DFT results

GGA-PBE run on tantalum vanadium sulfide (TaVS5) [Amm2, No. 38] finished: energy of formation = -0.5 eV per atom
GGA-PBE run on SrCaTiSnO6 [Pmm2] (remark: doubtful: it includes the strain energy of another functional's geometry) finished: energy of formation = -2.5 eV per atom
GGA-PBE run on ruthenium manganese selenide (RuMnSe4) [Cmmm, No. 65] finished: energy of formation = -0.2 eV per atom
PET-MAD-S 1.6 (machine-learned potential) run on In2AlPSb2 [I-4m2] finished: energy of formation = -0.3 eV per atom
PET-OMAD-S (machine-learned potential) run on ordered As2S1.5Te1.5 [C2/m, No. 12] (remark: doubtful: it includes the strain energy of another functional's geometry) finished: energy of formation = 0.0 eV per atom
GGA-PBEsol run on GaY2N3 [P3m1] (remark: doubtful: it includes the strain energy of another functional's geometry) finished: energy of formation = -1.1 eV per atom
r²SCAN run on Zr3TiO8 [Amm2] (remark: doubtful: it includes the strain energy of another functional's geometry) finished: energy of formation = -3.6 eV per atom
GGA-PBE run on Ag-Ni-Sn compound Ag2NiSn [Pm, No. 6] finished: energy of formation = 0.0 eV per atom
GGA-PBEsol run on ordered MgGe0.5Si0.5N2 [Pc, No. 7] finished: energy of formation = -1.0 eV per atom
GGA-PBEsol run on La2TaNbO8 [P2] finished: energy of formation = -3.3 eV per atom
GGA-PBEsol run on As2NbO6 [Pbca, No. 61] finished: energy of formation = -1.6 eV per atom
GGA-PBEsol run on platinum titanium silicide (Pt6TiSi2) [P-62m, No. 189] finished: energy of formation = -0.6 eV per atom
GGA-PBE run on Mn-Fe-Ni compound MnFe2Ni3 [C2/m, No. 12] (remark: doubtful: it includes the strain energy of another functional's geometry) finished: energy of formation = 0.0 eV per atom
LDA run on Mn-Co-Ni compound MnCoNi6 [P4/mmm, No. 123] (remark: doubtful: it includes the strain energy of another functional's geometry) finished: energy of formation = 0.0 eV per atom
PET-OMAD-S (machine-learned potential) run on silver copper iodide (AgCuI2) [P3m1, No. 156] finished: energy of formation = -0.3 eV per atom
GGA-PBE run on Al2PBr [P4/mmm] finished: energy of formation = 0.2 eV per atom
r²SCAN run on MoAsI [P-6m2] (remark: doubtful: it includes the strain energy of another functional's geometry) finished: energy of formation = 0.2 eV per atom
PET-OMat-S (machine-learned potential) run on 1T-HfSe2 (remark: doubtful: it includes the strain energy of another functional's geometry) finished: energy of formation = -1.3 eV per atom
SevenNet-l3i5 (machine-learned potential) run on barium silicide (Ba2Si) [Fm-3m, No. 225] finished: energy of formation = -0.3 eV per atom [measured: Ba2Si (Pnma): formation enthalpy = -107 kJ/mol (powder, Knudsen effusion vapour pressures)]
r²SCAN run on YNbO4 [Cmmm] finished: energy of formation = -3.3 eV per atom
r²SCAN run on ordered YGa0.5Al0.5As2 [Cm, No. 8] (remark: doubtful: it includes the strain energy of another functional's geometry) finished: energy of formation = -0.8 eV per atom
LAK run on strontium zirconium oxide (SrZrO3) [P4mm, No. 99] finished: energy of formation = -3.6 eV per atom [measured: SrZrO3 (Pnma): formation enthalpy = -1767.3 kJ/mol (298 K)]
rev-vdW-DF2 run on molybdenum oxide (MoO3) [Cmcm, No. 63] finished: energy of formation = -2.1 eV per atom [measured: MoO3 (molybdite, Pnma): formation enthalpy = -745.2 kJ/mol (298 K)]
LDA run on Li-Rh-Au-Cd compound LiRh4Au2Cd [Pmmm, No. 47] finished: energy of formation = 0.1 eV per atom
PET-OMAD-S (machine-learned potential) run on GeSiTaZr [Pmm2, No. 25] finished: energy of formation = -0.4 eV per atom
GGA-PBE run on lanthanum scandium aluminum oxide (LaScAl2O6) [P21/c, No. 14] finished: energy of formation = -3.1 eV per atom
RPBE run on titanium hafnium vanadium nitride (Ti2Hf2VN5) [I4mm, No. 107] (remark: doubtful: it includes the strain energy of another functional's geometry) finished: energy of formation = -1.4 eV per atom
rVV10 run on B5N6Sc [P-6m2, No. 187] finished: energy of formation = -0.2 eV per atom
GGA-PBE run on Ag6CrGeS8 [Pm, No. 6] (remark: doubtful: it includes the strain energy of another functional's geometry) finished: energy of formation = -0.2 eV per atom
GGA-PBEsol run on Pt-Mn compound PtMn3 [Pm-3m, No. 221] finished: energy of formation = -0.1 eV per atom
GGA-PBEsol run on Ge3La2Si3Zn [Amm2, No. 38] finished: energy of formation = -0.4 eV per atom
SevenNet-l3i5+D3(BJ) (machine-learned potential) run on ordered ScGa0.5Al0.5S3 [Cm, No. 8] finished: energy of formation = -1.4 eV per atom